Compound & Space group & Theory & Result & measured \\
\hline
magnesium tetraborate (MgB4O7) & P6122 & DFT (r2SCAN) & magnetic moment 0.0 μ_B/atom & - \\
CsF13Zr3 & R-3m & r2SCAN+rVV10 & bulk modulus B 44 GPa & - \\
C2CuF12Fe2GeO4 & C2/c & r2SCAN+rVV10, by a search for non-collinear orders & total magnetic moment allowing for noncollinear order 4.09 μB per formula unit & - \\
NbO2 & P21/c & DFT (r2SCAN) & ΔE_f -2.8 eV atom⁻¹ & NbO2 (I41/a): formation enthalpy -194 kcal/mol (298 K) \\
orthorhombic bismuth chromite & - & r2SCAN+U & maximum atomic magnetic moment μ_max 2.41 μ_B; saturation magnetisation μ_0M_s 0.00 T; lowest energy among non-FM spin configurations, referenced to FM -30 meV per magnetic atom & BiCrO3 (C2/c): saturation moment per atom 0.01 μB (in a saturating field, approximate weak net moment of antiferromagnet, below 120 K); BiCrO3 (C2/c): ordered moment 2.55 μB (for Cr, by neutron diffraction) \\
(110) Co4LaRu surface & Cmmm & DFT (r2SCAN) & specific surface energy 1.8 J/m² & - \\
Ba3Sr2Pb2Te4 & R-3m & HSE06 with spin-orbit coupling & E_g,dir − E_g (HSE06+SOC) 0.08 eV; HSE06 band gap reduction due to spin-orbit coupling -0.26 eV; band gap calculated using HSE06 without spin–orbit coupling 0.00 eV & - \\
Co2IrMn & P4/mmm & DFT (r2SCAN) & crystal density 11.91 g cm⁻³; formation energy with respect to competing phases 142 meV atom⁻¹; atomization energy per atom 5.04 eV atom⁻¹; density of states at the Fermi level 0.53 per eV per atom & - \\
BiPtSbY2 & P-6m2 & r2SCAN+D4 & ΔE_f -1.1 eV atom⁻¹ & - \\
Mo9Ge & P21/m & DFT-PBEsol & magnetic moment 0.0 μ_B/atom & - \\
ZrTaCo2 & Pmmn & DFT-PBEsol & magnetic moment 0.0 μ_B/atom & - \\
Cu4I2O & C2 & r2SCAN+rVV10 & ΔE_f -0.3 eV atom⁻¹ & - \\